Computed values

Crystal; Space group; System; Functional; Remark; Result; expt.
RbCuC2; P4/mmm; -; PBEsol; -; static k value 7.2; -
Al5P3AsSb; R3m; -; r2SCAN0; -; calculated direct gap E_g,dir 2.348 eV; -
SrCaNBr; P-3m1; -; r2SCAN; -; "density ρ 4.109 g/cc; avg. NN distance r_NN 2.683 angstrom; cell length a 3.809 angstrom; unit-cell parameter c 14.25 angstrom; mean bond length between the Br site and its 6 nearest neighbours 3.174 angstrom"; -
dimolybdenum nitride (Mo2N); Pnnm; -; r2SCAN+SOC; -; cell volume per atom 12.1 A^3/atom; Mo2N (I41/amd): volume 11.76 Å³/atom (diffraction)
In4AlSb3P2; Cm; +1% biaxial strain in the (001) plane; r2SCAN; -; "distance from aluminum to the furthest atom in its first coordination sphere 2.692 angstrom; lattice strain Δd/d_0 of the (001) planes -0.973 %"; -
RhPtZnSn; Pmmm; -; MS0; -; DOS within ~0.2 eV of E_F 0.240 states/eV per atom; -
ordered Ga0.4Al0.6P0.8As0.2; Imm2; -1.2% biaxial strain in the (010) plane; PBEsol; doubtful; static k value 11.4; -
SrPt2Cd3; P6/mmm; -; mBEEF; -; formation energy -0.47 eV atom⁻¹; -